Simulation summary

Compound	Space group	Case	Theory	Remark	Highest Γ-point phonon frequency [cm^-1]	experimental value
ordered Si₀.₃₇₅Ge₀.₆₂₅	No. 25	-1.5% isotropic strain within the (100) plane	PBEsol	without LO-TO splitting	479	-
NaLaZr₂O₆	No. 123	-	MACE-MPA-0 (machine-learned potential)	without LO-TO splitting	772	-
TiPd₂Hg	No. 225	in the TiPd₂Zn lattice	PET-OMAD-S (machine-learned potential)	without LO-TO splitting	223	-
hcp Ag	-	+0.5% axial strain in the [0001] direction	SCC-DFTB (tight binding)	without LO-TO splitting	106	-
ordered Ga₀.₅Al₀.₅P	No. 156	uniaxial ε_[11-20] = -3%, ε⊥ = 0	PBEsol	without LO-TO splitting	454	-
2H-GaAs	-	-	GFN1-xTB (tight binding)	without LO-TO splitting	216	GaAs (P63mc): highest zone-centre phonon 267 cm⁻¹ (nanostructure, Raman scattering at room temperature)
Mo2SSe3	-	sheet, +2% uniaxial strain along a shortest lattice vector	SevenNet-0 (machine-learned potential)	without LO-TO splitting	382	-
wurtzite AlSb	No. 186	-	PBEsol	without LO-TO splitting	319	AlSb (F-43m): highest zone-centre phonon 319 cm⁻¹ (infrared reststrahlen reflectivity)